Calculated properties

Task: estimate the r²SCAN result for Mg20Ti7O26 [R3m].
Answer: ΔH<sub>f</sub> -2.83 eV/atom

Task: estimate the r²SCAN result for ordered Sr<sub>6.5</sub>Ca<sub>13.5</sub>AlP<sub>14</sub> (0001) [#143].
Answer: surface energy 0.56 J/m²

Task: estimate the PBEsol result for NaCaMgCo2Ge2 [P4/nmm].
Answer: atomic volume 19.9 Å^3/atom

Q: What does an optimally tuned hybrid with spin-orbit coupling give for BaITe [#71]?
A: The calculated band-gap energy is 2.20 eV.

Task: estimate the r²SCAN+rVV10 result for AsGeSbTe<sub>5</sub> [#62].
Answer: atomic volume 33.0 Å^3/atom

Q: What does r²SCAN give for K2Zn2O3 [P21/c]?
A: The shear modulus G is 32 GPa and the elastic modulus is 84 GPa.

Q: What does HSE06, as a correction to r²SCAN+rVV10 give for the (001) surface of GaClF2 [P-1]?
A: The IP_HSE06 is 8.78 eV and the EA (HSE06, most stable surface) is 4.21 eV.

Q: What does r²SCAN give for Al<sub>3</sub>Ba<sub>4</sub>N<sub>2</sub>O<sub>18</sub>SiSr<sub>3</sub>Y<sub>5</sub> [#6]?
A: The bulk modulus is 119 GPa.

In the lab, MoO3 (orthorhombic alpha-MoO3, Pnma) shows a smallest direct gap of 3.2 eV (nanostructure, diffuse reflectance spectroscopy).
Q: What does HSE06 give for MoO<sub>3</sub> (molybdenum trioxide) [#189]?
A: The calculated E<sub>g</sub> (direct) is 3.65 eV.

Q: What does r²SCAN give for ordered CaGe<sub>0.75</sub>Si<sub>0.25</sub>B<sub>2</sub>O<sub>6</sub> [#2]?
A: The shear modulus G is 77 GPa and the elastic modulus is 196 GPa.

Q: What does r²SCAN+rVV10 give for As<sub>2</sub>RaSn (211) [#140]?
A: The surface energy is 0.59 J/m².

Task: estimate the r²SCAN+rVV10 result for Al<sub>6</sub>Mg<sub>4</sub>Te<sub>13</sub> [#217].
Answer: calculated density 3.77 g/cm3, decomposition energy (negative if stable) 148 meV per atom and E<sub>coh</sub> per atom 3.28 eV/atom

Q: What does HSE06 give for Al<sub>2</sub>CuLiTe<sub>4</sub> [#82]?
A: The calculated band-gap energy is 2.62 eV.

Task: estimate the r²SCAN result for the (100) facet of Cr<sub>2</sub>Mo<sub>3</sub>O<sub>12</sub> (chromium molybdate) [#60].
Answer: VBM depth below vacuum 7.43 eV

Q: What does r²SCAN give for BeCuGaSe<sub>3</sub> (51-2) [#8]?
A: The surface energy is 0.46 J/m².

Task: estimate the r²SCAN result for FN<sub>31</sub>Si<sub>15</sub>Tc [#146].
Answer: ΔH<sub>f</sub> -0.55 eV/atom

Q: What does r²SCAN+rVV10 give for F<sub>28</sub>InK<sub>11</sub>Zn<sub>8</sub> [#12]?
A: The shear modulus G is 28 GPa and the elastic modulus is 74 GPa.

Task: estimate the r²SCAN result for InSe<sub>2</sub>Y [#166].
Answer: shear modulus G 24 GPa and elastic modulus 60 GPa

Task: estimate the r²SCAN result for Al<sub>13</sub>Ti<sub>7</sub> (001) [#123].
Answer: surface energy 1.60 J/m²

Task: estimate the r²SCAN result for Ge<sub>3</sub>Sc<sub>3</sub>Ti<sub>2</sub> [#63].
Answer: shear modulus G 59 GPa and elastic modulus 146 GPa

Task: estimate the RPBE result for the (0001) surface of Y2ZnSbBr [R-3m] (slab: large).
Answer: adsorption energy of OH calculated with the RPBE functional -0.83 eV, adsorption energy of OOH calculated with the RPBE functional 3.25 eV and ΔE_OH* − ΔE_OOH* calculated with RPBE -4.08 eV

Q: What does r²SCAN give for Li<sub>16</sub>O<sub>9</sub> (101) [#139]?
A: The surface energy is 0.46 J/m².

Q: What does r²SCAN give for the (110) surface of ZnSO4 [Pnma]?
A: The surface energy is 0.53 J/m².

Q: What does RPBE give for N<sub>20</sub>Sc<sub>4</sub>Ti<sub>15</sub>W [#83] (compare: mixture)?
A: The RPBE equilibrium volume is 10.12 Å^3/atom and the formation energy computed using the RPBE functional is -1.461 eV/atom.

Task: estimate the HSE06 result for CrGaMo<sub>2</sub>O<sub>8</sub> [#71].
Answer: atomic volume 10.3 Å^3/atom

Q: What does r²SCAN give for Nb2MoSb [P42/mmc]?
A: The net spin moment is 0.00 Bohr magnetons per atom.

Task: estimate the r²SCAN result for As<sub>8</sub>HfMg<sub>2</sub>Sc<sub>4</sub>Ta [#65].
Answer: net spin moment 0.00 Bohr magnetons per atom

Q: What does r²SCAN give for RuIr3 [P63/mmc]?
A: The net spin moment is 0.00 Bohr magnetons per atom.

Q: What does r²SCAN give for C<sub>2</sub>GeTa<sub>3</sub> [#194]?
A: The net spin moment is 0.00 Bohr magnetons per atom.

Task: estimate the r²SCAN+rVV10 result for Ge<sub>2</sub>Sc<sub>3</sub>Te [#59].
Answer: bulk modulus 75 GPa

Q: What does r²SCAN+rVV10 give for GaV(P2O7)2 [P-1]?
A: The ΔH<sub>f</sub> is -2.35 eV/atom.

Task: estimate the r²SCAN+rVV10 result for InAlO3 [Pnma].
Answer: atomic volume 11.7 Å^3/atom